Calculated properties

formula & space group & method & remark & result & measured \\
\hline
CaWF$_5$ & P2$_1$/c & hybrid DFT (HSE06) & - & calculated lowest direct bandgap 3.24 eV & - \\
tricalcium dinitride (Ca$_3$N$_2$) & Pbcn & hybrid DFT (HSE06) & - & calculated lowest direct bandgap 2.31 eV; calculated band gap with SOC 2.26 eV & Ca3N2 (α, anti-bixbyite, Ia-3): band gap 1.55 eV \\
Mg$_2$ZnAs$_2$ & Ibam & hybrid DFT (HSE06) & - & calculated lowest direct bandgap 0.39 eV; calculated band gap with SOC 0.30 eV; calculated smallest same-k valence-to-conduction gap with SOC 0.36 eV & - \\
Ag6Mo10O33 & P-1 & hybrid DFT (HSE06) & - & calculated lowest direct bandgap 3.15 eV; calculated band gap with SOC 3.07 eV & - \\
AlPo & P6$_3$/mmc & r2SCAN+rVV10 & - & calculated lowest direct bandgap 0.96 eV; calculated band gap with SOC 0.51 eV & - \\
K$_3$La$_2$PuS$_6$ & C2/m & r2SCAN+rVV10 & - & calculated lowest direct bandgap 1.02 eV; calculated band gap with SOC 0.86 eV & - \\
Li3Er2YSe6 & C2/m & DFT (r2SCAN) & 4f levels left out & calculated lowest direct bandgap 2.58 eV & - \\
C8H11N5O4 & P-1 & hybrid DFT (HSE06) & - & calculated lowest direct bandgap 4.60 eV; calculated band gap with SOC 4.58 eV & - \\
Ce(CN$_2$)Cl & P2$_1$/m & hybrid DFT (HSE06) & - & calculated lowest direct bandgap 4.29 eV & - \\
chalcopyrite cadmium tin diarsenide & - & hybrid DFT (HSE06) & - & calculated lowest direct bandgap 0.28 eV; calculated band gap with SOC 0.19 eV; calculated smallest same-k valence-to-conduction gap with SOC 0.19 eV & band gap 0.26 eV (chalcopyrite, 0 K), band gap 0.26 eV \\
Tl2MoCl2F4 & C2/m & hybrid DFT (HSE06) & - & calculated lowest direct bandgap 2.55 eV & - \\
GaC4N2H4Cl3 & C2/c & hybrid DFT (HSE06) & - & calculated lowest direct bandgap 4.51 eV; calculated band gap with SOC 4.50 eV & - \\
β-dizinc pyrophosphate & C2/m & hybrid DFT (HSE06) & - & calculated lowest direct bandgap 6.53 eV; calculated band gap with SOC 5.94 eV & - \\
C$_6$H$_{10}$ClNO & C2/c & hybrid DFT (HSE06) & - & calculated lowest direct bandgap 5.64 eV; calculated band gap with SOC 5.50 eV & - \\
CaFePuO$_6$ & P$\bar{3}$1c & hybrid DFT (HSE06) & - & calculated lowest direct bandgap 2.76 eV & - \\
Ag$_2$TcBr$_6$ & R$\bar{3}$ & hybrid DFT (HSE06) & - & calculated lowest direct bandgap 2.09 eV & - \\
Fe$_2$GeI$_8$ & C2/m & hybrid DFT (HSE06) & - & calculated lowest direct bandgap 1.72 eV; calculated band gap with SOC 1.66 eV & - \\
Ba$_3$P$_{14}$ & P2$_1$/c & hybrid DFT (HSE06) & - & calculated lowest direct bandgap 2.56 eV; calculated band gap with SOC 2.45 eV & - \\
ScInCrF$_6$ & C2 & hybrid DFT (HSE06) & - & calculated lowest direct bandgap 4.20 eV & - \\
CuTlLi$_{2}$Cl$_{4}$ & No. 63 & DFT (r2SCAN) & - & calculated lowest direct bandgap 2.55 eV; calculated band gap with SOC 1.84 eV & - \\
lead zirconate titanate 50/50 (Pb$_2$ZrTiO$_6$) & Cm & hybrid DFT (HSE06) & - & calculated lowest direct bandgap 3.89 eV; calculated band gap with SOC 3.64 eV; calculated smallest same-k valence-to-conduction gap with SOC 3.64 eV & - \\
Ag$_2$ZnScF$_7$ & Imm2 & GW (G0W0@r2SCAN) & - & calculated lowest direct bandgap 5.51 eV; quasi-particle pole strength at the valence band top 0.80; quasiparticle weight at the conduction band minimum 0.86; calculated band gap with SOC 5.35 eV; calculated smallest same-k valence-to-conduction gap with SOC 5.44 eV & - \\
gallium monosulfide (GaS) & R$\bar{3}$m & GW (G0W0@r2SCAN) & - & calculated lowest direct bandgap 2.96 eV; quasi-particle pole strength at the valence band top 0.78; quasiparticle weight at the conduction band minimum 0.81; calculated band gap with SOC 2.87 eV; calculated smallest same-k valence-to-conduction gap with SOC 2.96 eV & GaS (3-layer polytype, R-3m): band gap 2.55 eV (film, room-temperature photoluminescence) \\
orpiment (diarsenic trisulfide) & P2$_1$/c & hybrid DFT (HSE06) & - & calculated lowest direct bandgap 2.94 eV; calculated band gap with SOC 2.72 eV & band gap 2.5 eV (monoclinic); As2S3 (phase not stated): smallest direct gap 2.9 eV (single crystal, optical absorption and reflectivity) \\
KCaYCl$_6$ & P$\bar{3}$1c & hybrid DFT (HSE06) & - & calculated lowest direct bandgap 6.77 eV; calculated band gap with SOC 6.71 eV & - \\
C20H20AgF6N4P & I-4 & hybrid DFT (HSE06) & - & calculated lowest direct bandgap 4.08 eV; calculated band gap with SOC 4.05 eV & - \\
C$_6$H$_4$N$_8$O$_3$ & C2/c & hybrid DFT (HSE06) & - & calculated lowest direct bandgap 3.72 eV; calculated band gap with SOC 3.57 eV & - \\
alpha-As2Te3 & C2/m & hybrid DFT (HSE06) & - & calculated lowest direct bandgap 0.88 eV; calculated band gap with SOC 0.58 eV; calculated smallest same-k valence-to-conduction gap with SOC 0.66 eV & band gap 0.46 eV (alpha, monoclinic) \\
Cu$_4$HfS$_4$ & I$\bar{4}$2m & hybrid DFT (HSE06) & - & calculated lowest direct bandgap 2.95 eV; calculated band gap with SOC 2.86 eV; calculated smallest same-k valence-to-conduction gap with SOC 2.89 eV & - \\
Ba$_5$WN$_5$ & C2/m & hybrid DFT (HSE06) & - & calculated lowest direct bandgap 0.64 eV; calculated band gap with SOC 0.53 eV; calculated smallest same-k valence-to-conduction gap with SOC 0.63 eV & - \\
K$_8$As$_2$Te & Immm & hybrid DFT (HSE06) & - & calculated lowest direct bandgap 1.15 eV; calculated band gap with SOC 1.10 eV; calculated smallest same-k valence-to-conduction gap with SOC 1.12 eV & - \\
tetragonal calcium manganese oxide & - & r2SCAN+U & - & calculated lowest direct bandgap 1.14 eV & CaMnO3 (Pnma): optical gap 1.55 eV (at room temperature, from the onset of optical conductivity) \\